DFT results

Hf2CrN3 (hafnium chromium nitride) (P-3m1), biaxial ε∥ = +4.5%, (0001) plane by rSCAN -> density of states within about 0.2 eV of the Fermi level 0.351 states/eV per atom, spin polarisation near the Fermi level -7.79 %, largest spin moment on one atom 1.946 μB
CuGe3SSe3 (R3m) by DFT (PBEsol) -> computed band gap 0.00 eV
NbTaC2 (niobium tantalum carbide) (P4/mmm) by DFT (PBE) -> volume 11.2 Å³/atom
TiNbAlC (titanium niobium aluminum carbide) (P-3m1), biaxial ε∥ = +0.75%, (0001) plane by DFT (PBE) -> density of states within about 0.2 eV of the Fermi level 0.313 states/eV per atom
B11 ZrAg (P4/nmm) by DFT (PBEsol) -> density of states within about 0.2 eV of the Fermi level 0.559 states/eV per atom, mean Fermi velocity 4.957 10⁵ m/s, shear modulus (Hill average) 53.36 GPa, Young's modulus (Hill average) 139.6 GPa, elastic constant C11 162.8 GPa, elastic constant C12 101.2 GPa
Ag2ZnGeS4 (I-42m) by r2SCAN meta-GGA -> hole mass (harmonic mean over directions) 0.399 m_e
BC3CoSc3 (Cm), uniaxial [100] strain of -0.75% by DFT (PBE) -> longest distance from Co to its first shell of neighbours 2.151 Å, mean transverse strain 0.182 %
Pb3SnTi2O9 (lead tin titanium oxide) (P4/mmm) by DFT (PBE) -> electron effective mass 0.74 m_e
rock-salt BP by DFT (PBEsol) -> volume 9.9 Å³/atom [measured: BP (F-43m): volume 11.77 Å³/atom (diffraction)]
GaAlO3 (R32), +2.4% uniaxial strain along [0001] by DFT (PBE) -> lattice constant a 4.918 Å, lattice constant c 13.69 Å, density 5.028 g/cm³, mean distance to the nearest neighbour 1.920 Å, shortest distance from Al to its first shell of neighbours 1.894 Å, longest distance from Al to its first shell of neighbours 2.013 Å
LiBr, sheet, +1.6% biaxial strain in its plane by HSE06@PBE -> electron affinity 1.72 eV
zuktamrurite (FeP2), biaxial ε∥ = +3%, (001) plane by DFT (PBEsol) (remark: doubtful) -> energy relative to the unstrained cell 34.31 meV/atom
Ti2NbTa2C5 (titanium niobium tantalum carbide) (R3m), under 1.5 GPa pressure by PET-OMat-S (machine-learned potential) -> volume 10.8 Å³/atom
AsS3Tl3 (R3m), biaxial ε∥ = -2%, (11-20) plane by DFT-LDA -> hole mass (harmonic mean over directions) 0.513 m_e
SnGe6C (P3m1), +2% uniaxial strain along [0001] by rev-vdW-DF2 -> density of states within about 0.2 eV of the Fermi level 0.063 states/eV per atom
wurtzite InP (P63mc) by r2SCAN meta-GGA -> volume 25.7 Å³/atom [measured: InP (F-43m): volume 25.27 Å³/atom (diffraction)]
Pb2FeTaO6 (lead iron tantalum oxide) (Pmm2), biaxial ε∥ = -2%, (010) plane by PET-OMat-S (machine-learned potential) (remark: not the ground state) -> energy relative to the unstrained cell 8.513 meV/atom, mean in-plane stress, positive in tension -5.479 GPa
NbN (niobium nitride) (Fm-3m) by DFT (PBE) (remark: without LO-TO splitting) -> highest zone-center phonon 378 cm-1
intermetallic Hf3Ni (P63/mmc), under 5 GPa pressure by DFT (PBE) -> volume 18.3 Å³/atom
Ga2PSb (R3m) by DFT (PBEsol) -> volume 24.5 Å³/atom
Ge2N2O (Cmc21), biaxial ε∥ = +3%, (001) plane by PET-OMAD-S (machine-learned potential) -> energy relative to the unstrained cell 15.05 meV/atom, mean in-plane stress, positive in tension 6.074 GPa
ilmenite-type KO3Sb by DFT-LDA -> volume 15.0 Å³/atom [measured: volume 15.11 Å³/atom (diffraction)]
Sr2TiNbO6 (Fm-3m), +0.5% uniaxial strain along [110] by DFT (PBEsol) -> volume 12.4 Å³/atom
LiInTe2 (P3m1), +1.5% biaxial strain in the (0001) plane by PW91 -> volume 34.6 Å³/atom